Computed values

[PBE+D3(BJ)] orthorhombic Li2Sr2CTe (100) surface (Pmn2_1), 8.2 Å slab (remark: doubtful: it includes the strain energy of another functional's geometry): surface energy = 0.76 J/m2
[HSE06] ScInN2, (010) film, about 9 Å thick: ionization potential = 4.65 eV
[PBEsol] orthorhombic TiNbO4 (Pmn2_1): density of states within about 0.4 eV of the Fermi level = 0.423 states/eV per atom
[PBEsol] monoclinic Sn4SSe7 (C2) (remark: doubtful: it includes the strain energy of another functional's geometry): formation energy = -0.27 eV/atom
[PW91] AuCuSn2, (10-10) film, about 8 Å thick, with In for the outermost Sn: calculated band gap = 0.00 eV
[HSE06@PBE] monoclinic SnSi7C8 (Pm): calculated widest gap near the Fermi level = 2.423 eV, calculated gap between filled and empty levels = 2.423 eV
[PBEsol] Na2LiSb (P63mc): electron effective mass = 0.10 m_e
[PBE] monoclinic SiGe5N8 (Pm), point defect V_Ge (q = 0) (site 2 of 5), 28-atom simulation cell: mean outward shift of the defect site's first shell of neighbours = 0.025 Å, largest shift of a host atom = 0.223 Å
[PBE] tetragonal SrCa (110) surface (P4/mmm), 8.6 Å slab: mean distance to the nearest neighbour = 3.986 Å, distance between the film's outermost nuclei = 5.923 Å, shortest distance between two atoms = 3.905 Å
[r²SCAN] orthorhombic MgPbS2 (010) surface (Pmmn), 14.2 Å slab: surface energy = 0.22 J/m2
[PBEsol] tetragonal Ag2CuAl (I-4m2): formation energy = -0.08 eV/atom
[PBE] tetragonal GeSc2Te4 (I-4m2): volume = 29.2 Å³/atom
[HSE06@PBE] cubic diamond (C), (111) surface, 18.6 Å layer with hydrogen surface passivation: calculated smallest direct gap = 3.265 eV [experimental value: C (Fd-3m): smallest direct gap = 7.06 eV (extrapolated to 0 K, by spectroscopic ellipsometry, on type IIa diamond, or 7.14 eV by another analysis of the spectra)]
[PBE+D3(BJ)] 4H-PbI2: calculated band gap = 2.20 eV [experimental value: PbI2 (P63mc): band gap = 2.54 eV (nanostructure, 6 nm, 4 K, band-edge exciton photoluminescence peak wavelength)]
[r2SCAN+D3(BJ)] hexagonal Li3As (11-20) surface (P6/mmm), 4.5 Å slab: electron affinity = 2.12 eV
[RPBE] triclinic Al3P2As (P1), point defect Se_As (site 1 of 2), substitution level 1/4 (remark: doubtful): net spin moment of the cell = 0.328 μB, largest spin moment on one atom = 0.041 μB
[PBEsol] tetragonal Ag2InAlSe4 (I-4): formation energy = -0.47 eV/atom
[PBEsol] In2Ga2Se3Te, point defect As_Se (site 3 of 3) in a sheet, 16.7% As doping: height between the outermost atoms = 5.274 Å
[PBEsol] cubic RuPtAl2 (Fm-3m), point defect Au_Pt, substitution level 1/8: substitution energy = 1.96 eV
[r²SCAN] tetragonal YB4 (100) surface (P4/mbm), 10.5 Å slab (remark: doubtful: it includes the strain energy of another functional's geometry): surface energy = 2.63 J/m2
[MACE-MPA-0 (machine-learned potential)] YGe2TaO8 (I-4m2): volume = 12.3 Å³/atom
[r²SCAN] Cu2Sb-type Mn2Sb, point defect Sn_Sb, substitution level 1/8 (remark: not the ground state): lattice constant a = 4.034 Å, mean distance from the doped site to its 9 nearest neighbours = 2.822 Å
[LDA] tetragonal Sc3Al2N5 (I4/mmm), point defect Ti_Sc (site 2 of 2), 16.7% Ti doping: calculated gap between filled and empty levels = 0.000 eV
[LDA] orthorhombic Nb2SbO7F (Amm2): volume = 12.0 Å³/atom